Task: estimate the r²SCAN result for vacancy-ordered double perovskite Rb2SnCl6 (Fm-3m) (remark: without LO-TO splitting).
Answer: highest phonon wavenumber at q = 0 (without LO–TO splitting) 309 1/cm
In experiments on it, the highest zone-centre phonon is 318.2 cm⁻¹ (single crystal, 295 K, Raman).

Task: estimate the GGA-PBE result for tetragonal gadolinium monoantimonide (No. 139).
Answer: average DOS within approximately ±0.4 eV of the Fermi level 0.330 states/eV per atom and largest single-site spin moment (m_max) 6.955 μ_B